Simulation summary

We ran r²SCAN on Ba2PtAu6Bi in C2/m, #12 and found that its density of states at the Fermi level is 0.33 per eV per atom.
We ran r²SCAN on NbCuZnGa in Pmmm, #47 and found that its absorption cross section per particle volume (C_abs/V) for a small sphere immersed in water, 400 to 700 nm is 12 μm²/μm³ and its absorption cross section per particle volume (C_abs/V) for a small sphere immersed in water, 700 to 1350 nm is 8.0 μm²/μm³.
When Y3Rh4Si4 in Immm, #71 is calculated with r²SCAN, the hyperbolic bandwidth is 0.00 eV and the interband ε2 averaged over 800–2500 nm is 45.
We ran r²SCAN on AlP3O9 in P-3c1, #165 and found that its Bader volume averaged over Al sites is 3.1 Å3, its Bader volume averaged over P sites is 2.8 Å3 and its Bader volume averaged over O sites is 15.8 Å3.
When La2Pd2Pt4Si in I4/mmm, #139 is calculated with r²SCAN, the absorption cross section per particle volume (C_abs/V) for a small sphere immersed in water, 400 to 700 nm is 16 μm²/μm³ and the absorption cross section per particle volume (C_abs/V) for a small sphere immersed in water, 700 to 1350 nm is 4.9 μm²/μm³.
We ran r²SCAN on Sc6SnAs3P2 in C2/m, #12 and found that its calculated bandgap is 0.00 eV.
When LiSr2TcO6 in P21/c is calculated with r²SCAN, the average volume per atom is 12.1 Å³ per atom.
We ran r²SCAN on ZnS in P3m1, #156 and found that its hole effective mass in the ab plane is 1.1 m0 and its mh* (∥ c) is 3.3 m0. In the lab, ZnS (P63mc) shows a hole mass of 1.4 m_e (along c, top). In the lab, ZnS (α, P63mc) shows a hole mass of 0.5 m_e (in the basal plane).
When Mn2Co4Ga2C in I4/mmm, #139 is calculated with r²SCAN, the NN Mn–C separation is 1.88 Å, the NN Co–C separation is 1.92 Å and the NN Co–Ga separation is 2.56 Å.
When La2Pt8Ge in Amm2, #38 is calculated with r²SCAN, the Im ε_inter at ħω = 0.5 eV is 56, the Im ε_inter at ħω = 0.75 eV is 47, the Im ε_inter at ħω = 1 eV is 41, the Im ε_inter at ħω = 1.25 eV is 39, the Im ε_inter at ħω = 1.5 eV is 35 and the Im ε_inter at ħω = 2 eV is 23.
We ran r²SCAN on Y4Ni4In in C2/m, #12 and found that its ε′(633 nm) is -5.7 and its imaginary part of the dielectric function at 633 nm is 20.
When LiNp4O12 in P-1, #2 is calculated with r²SCAN+U, the saturation magnetic polarisation Js is 0.044 T.
We ran r²SCAN on Nb6PdGa in Pm-3, #200 and found that its C11 is 320 GPa, its C12 is 116 GPa and its C44 is 57.0 GPa.
When C4H6Ag2Mo4N6O13 in P-1, #2 is calculated with r²SCAN+rVV10 shifted to the HSE06 gap, the calculated E_onset − Eg is 0.47 eV, the direct absorption onset at α = 10 μm⁻¹ is 4.27 eV, the direct-transition absorption coefficient α(589 nm) is 0.00 per μm and the theoretical maximum power conversion efficiency of a 0.5 μm thick solar cell from direct absorption is 4.3 %.
We ran r²SCAN+rVV10 on Ba4O3 in R-3m, #166 and found that its number of interstitial electrons per formula unit is 0.17.
We ran r²SCAN+U on AgMnPdO4 in Imma, #74 and found that its electron effective mass along the a axis is 0.48 m0, its c-axis electron effective mass is 0.62 m0 and its me* along b is 1.1 m0.
When Zr6NbIr5 in Cmmm, #65 is calculated with r²SCAN, the NN Zr–Ir separation is 2.84 Å and the NN Zr–Nb separation is 2.87 Å.
When C30H8F10N4 in P-1, #2 is calculated with r²SCAN+rVV10, the me* is 4.30 m0.
We ran r²SCAN on SrPdO2 in Cmcm and found that its NN Pd–O separation is 2.04 Å and its NN Sr–O separation is 2.52 Å.
We ran r²SCAN on Na4AgPd3O8 in C2/m, #12 and found that its ⟨q_Bader⟩(Na) is 0.87 e, its ⟨q_Bader⟩(Ag) is 0.89 e, its ⟨q_Bader⟩(Pd) is 1.25 e and its ⟨q_Bader⟩(O) is -1.01 e.
We ran HSE on At2Cl in C2, #5 and found that its calculated minimum direct energy gap is 2.21 eV, its calculated Eg (with SOC) is 1.14 eV and its calculated smallest direct gap including spin–orbit coupling (SOC) is 1.43 eV.
We ran r²SCAN+rVV10 on Ca2IrB in R3m and found that its partial DOS of Ca 3d states at EF per eV and Ca atom is 0.47, its partial DOS of Ir 5d states at EF per eV and Ir atom is 0.41 and its partial DOS of B 2p states at EF per eV and B atom is 0.24.
We ran r²SCAN on Ba2MgPtO6 in Fm-3m, #225 and found that its N(EF) with SOC is 0.33 per eV per atom.
We ran r²SCAN on Sr2Cu2SbP in P-6m2, #187 and found that its CIELAB lightness L* is 74, its CIELAB a* is -1, its CIE b* is 3 and its C* value in CIELAB color space is 3.
When Y2Mo3O12 in C2/c, #15 is calculated with r²SCAN, the modulus of rigidity is 34.5 GPa, the Young's modulus of elasticity is 90.3 GPa, the Poisson's ratio (μ) is 0.31, the density ρ is 4.80 g/cm^3, the bulk modulus under hydrostatic loading is 77.7 GPa and the elastic anisotropy (universal index) is 0.53. As measured, Y2Mo3O12 (tetragonal, P-421m) has a density of 4.79 g/cm³.
We ran HSE on SrTi2F11 in P-1, #2 and found that its calculated bandgap is 3.51 eV.
We ran r²SCAN on Pt3GaB in P21/m, #11 and found that its ε′(633 nm) is 1.8 and its imaginary part of the dielectric function at 633 nm is 19.
We ran HSE on Fe(SO4)2 in C2/m, #12 and found that its largest unsigned sphere-projected magnetic moment among iron sites is 4.09 μB and its largest unsigned sphere-projected magnetic moment among oxygen sites is 0.27 μB.
We ran r²SCAN + spin-orbit coupling on Mn2Ti3O8 in C2/m, #12 and found that its magnetocrystalline anisotropy K is 0.030 MJ/m³ and its magnetocrystalline energy is 0.014 meV per magnetic atom.
When ScMg2Cu3 in P4/mmm, #123 is calculated with r²SCAN, the ΔEf is -0.13 eV/atom.
When Tl6SCl4 in P4/mnc, #128 is calculated with r²SCAN+rVV10, the chlorine 3p band centre (filled states only, valence band top at zero) is -2.83 eV.
When Rb2SnAsH in P21/m, #11 is calculated with r²SCAN+rVV10, the electric field gradient (EFG) Vzz at hydrogen nuclei is 0.64 ×10²¹ V/m², the EFG asymmetry parameter η at the H site is 0.09, the H NQCC (absolute value) is 0.044 MHz and the highest zero-field quadrupole resonance frequency of the H nuclei is 0.034 MHz.